Simulation summary

Tersoff (force field) predicts that Ge3Si (C2/m) (+0.8% biaxial strain in the (100) plane) has a volume of 22.2 Å³ per atom.
MACE-MPA-0 (machine-learned potential) predicts that NbSe5Ta (Cm) has a volume of 34.0 Å³ per atom.
DFT (LDA) gives VSnS4 (P-3m1) (+2% uniaxial strain along [1-100]) a volume of 18.9 Å³ per atom.
SevenNet-l3i5 (machine-learned potential) gives AlO6ScY2 (R3) a volume of 12.4 Å³ per atom.
SevenNet-0 (machine-learned potential) gives ZB InP (-3% equibiaxial strain in (001)) a volume of 25.5 Å³ per atom. When unstrained InP (F-43m) is measured, the volume is 25.03 Å³/atom (diffraction).
DFT-PBE predicts that Hg2Pt (Fm-3m) has a volume of 23.2 Å³ per atom. Experimentally, Hg2Pt (P4/mmm) has a volume of 21.33 Å³/atom (diffraction).
MACE-MPA-0 (machine-learned potential) gives HfNbO6Pb2 (P4/mmm) a volume of 14.1 Å³ per atom.
PET-OMat-S (machine-learned potential) gives FeNi (R-3m) a volume of 11.2 Å³ per atom. Measurements on FeNi (P4/mmm) find a volume of 11.49 Å³/atom (diffraction).
PBE+U predicts that AgCuO4V (Pnma) has a volume of 12.6 Å³ per atom.
DFT-PBE predicts that CoMgO2 (P3m1) (remark: not the ground state) has a volume of 12.0 Å³ per atom.
PET-MAD-S 1.6 (machine-learned potential) predicts that AsGa3P2 (P3m1) has a volume of 21.1 Å³ per atom.
MACE-MPA-0 (machine-learned potential) gives LaLuAl2O6 (R32) a volume of 10.6 Å³ per atom.